Experiment gives Fe3 Te3 Tl1 (P63/m) a volume of 22.84 Å³/atom (diffraction). Calculations on Fe3 Te3 Tl1 in P2₁/m with r²SCAN yield a volume of 24.4 Å³/atom.
With PBEsol+U+V (U and V by linear response), we obtain for Co1 F6 Hf1 in P-1 a largest moment of an atom by PBEsol+U+V of 2.65 μB.
Calculations on Cl1 O3 Sc1 Sr2 in P4/nmm with r²SCAN yield a density of 4.29 g/cm³, an energy above competing phases of -27 meV/atom and a cohesive energy of 5.82 eV/atom.
With r²SCAN, we obtain for Au3 In1 Na2 in P6₃/mmc a calculated band gap of 0.00 eV.
With r2SCAN+rVV10, we obtain for F2 Li1 O2 V1 in I4₁md a volume of 9.8 Å³/atom.
With HSE, we obtain for Li7Fe6O13 in P1 a calculated least direct gap of 1.59 eV and a density of 4.25 g/cm³.
Calculations on CrMnSb in P42/mmc with r²SCAN yield a largest atomic moment of 4.16 μB, a magnetisation of 0.00 T and a lead of parallel spins over the best other order of -321 meV per magnetic atom.
Calculations on Fe2 Fr2 O13 U3 in R-3m with r2SCAN+U yield a net moment of 0.00 μB/atom.
Calculations on Mg2 O3 V1 in C2/m with r2SCAN+U yield a volume of 9.6 Å³/atom.
Measurements on PtAs2 (Pa-3) find a bulk modulus of 220 GPa (high-pressure equation of state). Calculations on sperrylite (platinum diarsenide) with r2SCAN+rVV10 yield a bulk modulus of 159 GPa.
Calculations on B4 S1 Zr3 in R-3m with GGA-PBE yield a density of 6.00 g/cm³, an energy above competing phases of 79 meV/atom, a cohesive energy of 6.93 eV/atom and a states at Fermi level of 0.19 per eV per atom.
With r²SCAN, we obtain for AgOsF6 in R-3 a net moment of 0.00 μB/atom.
With r²SCAN, we obtain for Ca2 Li4 Rb1 Sb3 in R-3m a bulk modulus of 27 GPa.
Calculations on RbNi4As2 in R-3m with r²SCAN yield a net moment of 0.00 μB/atom.
Calculations on Sb1 Ti1 U1 in P4/nmm with GGA-PBE yield a density of 9.78 g/cm³, an energy above competing phases of 178 meV/atom, a cohesive energy of 4.92 eV/atom and a states at Fermi level of 1.85 per eV per atom.
With r2SCAN+rVV10, we obtain for H1 P1 U1 in P-6m2 (remark: the magnetic order is undecided) a largest atomic moment of 1.59 μB, a magnetisation of 0.49 T, a size of the spin polarisation at Fermi level of 86 % and a lead of parallel spins over the best other order of 0.6 meV per magnetic atom.
With r²SCAN, we obtain for Cl6 Mn1 Pt1 in R-3 a largest atomic moment of 4.36 μB, a magnetisation of 0.00 T and a lead of parallel spins over the best other order of -10.8 meV per magnetic atom.
Calculations on La2ZnO2Cl4 in P-4m2 with r2SCAN+rVV10 yield a volume of 20.7 Å³/atom.
With r2SCAN+U, we obtain for Cu1 O5 Ti2 in Cc a net moment of 0.00 μB/atom.
Calculations on WB2PSe3 in P-3m1 with r2SCAN+rVV10 yield a net moment of 0.00 μB/atom.
Calculations on Hf3 N4 Nb2 in R-3m with r²SCAN yield a volume of 12.3 Å³/atom.
Calculations on ThMn2Si2 in I4/mmm with GGA-PBE yield an energy of formation of -0.61 eV/atom.
With r²SCAN, we obtain for ScNbFeSi2 in C2/m a density of 5.51 g/cm³, an energy above competing phases of 87 meV/atom, a cohesive energy of 5.52 eV/atom and a states at Fermi level of 0.43 per eV per atom.
With r²SCAN, we obtain for U2ReOs2 in Cmcm a largest atomic moment of 0.79 μB, a magnetisation of 0.00 T and a size of the spin polarisation at Fermi level of 0.0 %.